DFT results

- CaZn (space group Cmcm, #63): r2SCAN meta-GGA enthalpy of formation -0.25 eV atom⁻¹
- AlGe (space group P2<sub>1</sub>/c, #14): r2SCAN meta-GGA calculated energy band gap 0.60 eV
- Sc3CO2 (space group Immm): r2SCAN+rVV10 (remark: 79% if the elements aren't told apart) percentage area of the main crystallographic form in the equilibrium habit 50 %
- Pt<sub>3</sub>Si<sub>2</sub> (space group Cmcm, #63), He interstitial defect (He<sub>i</sub>): r2SCAN meta-GGA single-atom helium binding energy in the host -2.06 eV, partial atomic volume of a single added He atom 3.4 Å3, change in total magnetization of the cell upon insertion of one He atom 0.00 Bohr magnetons
- ZrW<sub>2</sub>O<sub>8</sub> (space group P2<sub>1</sub>3, #198), Na interstitial defect (Na<sub>i</sub>): r2SCAN, against HSE06's band edges donor ionization energy 1.04 eV, distance of the deepest charge transition level from the closer band edge 1.04 eV
- ZnHf<sub>4</sub>N<sub>3</sub>(0001) (space group P6<sub>3</sub>/mmc, #194): r2SCAN meta-GGA surface energy 1.81 J/m^2
- Sn<sub>8</sub>Ge<sub>15</sub>VO<sub>48</sub> (space group P1, #1): r2SCAN meta-GGA incompressibility 78 GPa
- Hg<sub>2</sub>SnSe<sub>4</sub> (space group I-4, #82): r2SCAN+rVV10 volume 28.2 Å³/atom [expt.: volume 27.55 Å³/atom (diffraction)]
- alpha-Pt<sub>2</sub>Si(213): r2SCAN meta-GGA electron work function 5.17 eV [expt.: Pt2Si (I4/mmm): work function 5.6 eV]
- LiVP<sub>4</sub>O<sub>12</sub>·6H<sub>2</sub>O (space group C2/c, #15): r2SCAN+rVV10 (remark: the magnetic order is undecided) magnetization M 0.06 Bohr magnetons per atom
- Fe<sub>9</sub>O<sub>10</sub> (space group P-1, #2): r2SCAN+U OH adsorption free energy 1.17 eV, overpotential for water oxidation to O₂ 0.15 V, free energy change from *OH to *O 1.38 eV
- Sc<sub>2</sub>Zr<sub>3</sub>Ge<sub>4</sub>(010) (space group Pnma, #62): r2SCAN meta-GGA surface energy 1.31 J/m^2
- Fe<sub>7</sub>Sc(PO<sub>4</sub>)<sub>8</sub> (space group P1, #1): r2SCAN+U (remark: the magnetic order is undecided) site magnetic moment (max.) 3.86 Bohr magnetons, spontaneous magnetization 0.08 T, lowest energy among non-FM spin configurations, referenced to FM -15 meV per magnetic atom
- Zr<sub>4</sub>BN<sub>2</sub> (space group C2/m, #12): r2SCAN meta-GGA crystallographic density D<sub>x</sub> 6.47 g/cm^3, energy above the convex hull of competing phases 62 meV/atom, cohesive energy (E<sub>coh</sub>) 6.83 eV atom⁻¹, density of states at the Fermi level 0.34 per eV per atom
- Ge5SeS4 (space group P21/c), (010) surface: r2SCAN+rVV10 surface energy 0.25 J/m^2
- B20 RhGe (space group P213): r2SCAN meta-GGA crystallographic density D<sub>x</sub> 9.85 g/cm^3, energy above the convex hull of competing phases 67 meV/atom, cohesive energy (E<sub>coh</sub>) 5.14 eV atom⁻¹, density of states at the Fermi level 0.15 per eV per atom [expt.: RhGe (Pnma): density 9.7 g/cm³ (experimental, not X-ray)]